CaRh2Si2 (I4/mmm) by r2SCAN+SOC => N(E) within ~0.2 eV of E_F 0.296 states/eV per atom
AuAgK2S2(010) (C2/m), film 9.5 angstroms in thickness by HISS => CBM depth below vacuum 1.9 eV
Mg2Si (Fm-3m) by DFT (LDA) => atomic volume 20 Å^3/atom; vs experiment: volume 21.22 Å³/atom (diffraction)
Bi2ScS4Cl(010) (C2/m), film 7.8 angstroms in thickness by r2SCAN+D3(BJ)-ATM (remark: doubtful: it includes the strain energy of another functional's geometry) => E_surf 0.6 J m⁻²
MgZn5SSe5 (Cm) by GW (G0W0 from HSE06) => calculated largest spacing between adjacent energy levels near the Fermi level 3.104 eV, calculated energy of the lowest unoccupied state relative to the highest occupied state 3.104 eV
Cu3Au-type Pt3Mg(111), film 6.8 angstroms in thickness by r2SCAN+SOC => N(E) within ~0.2 eV of E_F 0.935 states/eV per atom
CdI2-type NiO2, point defect Cu_Ni, 1-in-9 replacement by DFT-PBEsol (remark: doubtful) => net spin magnetic moment per cell 0.000 μB, max. atomic spin moment m_s 0.000 μB
CeY3S6 (P21/m), (010) surface, 5.9 Å film by DFT-PBEsol (remark: doubtful: the gap is so narrow that the bands may be crossed or inverted) => calculated E_gap 0.1 eV
VRbO3(010) (Pbcm), film 11.3 angstroms in thickness by hybrid DFT (HSE06) (remark: doubtful: the run may have ended in a false, metastable or unconverged electronic or spin state) => calculated direct gap E_g,dir 4.604 eV; vs experiment: bulk VRbO3 (Pbcm): band gap 3.1 eV (powder, 295 K, diffuse reflectance)
AuMgSb (I-4m2), neutral point defect V_Mg, -2% biaxial strain in the (001) plane, 24-atom supercell by DFT-PBEsol => avg. 1NN radial relaxation around the defect (+ outward, − inward) 0.012 Å, maximum host-atom displacement Δr_max 0.070 Å
Sr2GeO4(010) (Fddd), film 10.4 angstroms in thickness by OFR2 (remark: doubtful: it includes the strain energy of another functional's geometry) => E_surf 1.0 J m⁻²
Cr3Ca2O8(110) (C2/m), film 5.1 angstroms in thickness by DFT (r2SCAN) => calculated E_gap 0.0 eV
Zr2SnPt3Se6Te6 (Cm) by rVV10 => enthalpy of formation -0.5 eV per atom
Hg2Ag3LiSi2Se8 (P1) by DFT (r2SCAN) (remark: doubtful: it includes the strain energy of another functional's geometry) => enthalpy of formation -0.4 eV per atom
Ag8LaTe6 (R-3) by DFT-PBEsol => unit-cell parameter a 7.606 Å, unit-cell parameter c 22.57 Å, ρ 7.787 g cm⁻³, mean nearest-neighbour distance 2.806 Å, smallest interatomic separation 2.763 Å
YS2(001) (P21/c), film 11.6 angstroms in thickness by hybrid DFT (HSE06) => CBM depth below vacuum 3.6 eV
Al4Ir2Mn (R-3m) by DFT-PBEsol => magnetic moment per atom 0.4 μB per atom
VTi3C2P2(11-20) (P3m1), film 4.7 angstroms in thickness by DFT-PBEsol => electron work function 4.1 eV
Li2AlBS4 (I-4), Be substituting for B, 1 in 8 by SCAN+rVV10 (remark: doubtful: it includes the strain energy of another functional's geometry) => substitution energy 0.3 eV
BiSnTi4N2 (P-6m2) by AM05 => calculated E_gap 0.0 eV
ordered PbSnSe0.75Te1.25 (Cm), point defect Tl_Pb (site 2 of 3), x_Tl = 12.5% by hybrid DFT (HSE06) => calculated energy of the lowest unoccupied state relative to the highest occupied state 0.000 eV
Mo2Ge3 (C2/m) by MACE-MPA-0 (machine-learned potential) => lowest zone-centre optic mode frequency (negative when imaginary) 66.54 cm-1
MnW4(100) (I4/m), film 10.3 angstroms in thickness by hybrid DFT (HSE06) => N(E) within ~0.2 eV of E_F 0.433 states/eV per atom, DOS spin polarization near E_F -1.57 %, max. atomic spin moment m_s 4.077 μB
V2Ta3C5, (100)-oriented film, ≈9-Å-thick layer, film plane {211} in the underlying cubic frame, outermost Ta exchanged for Hf by DFT-PBEsol => mean nearest-neighbour distance 2.053 Å, height difference Δz between the highest and lowest atoms 7.811 Å, first-neighbor distance from a substitutional site to the film's host atoms 2.071 Å
Hf3SSe3Te2 (P3m1), neutral point defect V_S, 36-atom host supercell by r2SCAN+SOC => N(E) within ~0.4 eV of E_F 0.275 states/eV per atom
CoFe2B2 (P4/mbm) by DFT-PBEsol => unit-cell parameter a 5.388 Å, unit-cell parameter c 2.845 Å, ρ 7.729 g cm⁻³, mean nearest-neighbour distance 2.017 Å, smallest interatomic separation 1.842 Å
Cs2Au2SnS4 (Fddd), neutral H interstitial, 36-atom cell, from the pure elements by DFT (LDA) (remark: doubtful: it includes the strain energy of another functional's geometry) => E_form 0.7 eV
TiFe2Co5 (I4/mmm), (100) surface, 9.6 Å film by PET-OMat-S (machine-learned potential) => E_surf 2.3 J m⁻²
AlNiMoTa(110) (F-43m), film 10.8 angstroms in thickness by HISS => electron work function 4.5 eV
wurtzite-stannite HgCu2SiS4, point defect Sb_S (site 3 of 3), 1-in-16 replacement by MACE-MPA-0 (machine-learned potential) => substitution energy 1.5 eV
ordered Sn0.5Ge0.125Si0.375 (Amm2), point defect Al_Ge, 1-in-4 replacement by DFT (r2SCAN) => unit-cell parameter a 4.274 Å, cell parameter along the b axis 8.450 Å, unit-cell parameter c 12.21 Å, doped-site bond distance d_avg, averaged over the 4 nearest neighbours 2.627 Å, per-atom volume change ΔV/V_0 0.263 %
AlPd3 (P4/mbm), neutral point defect H_i, 32-atom host supercell by DFT (LDA) => N(E) within ~0.4 eV of E_F 0.503 states/eV per atom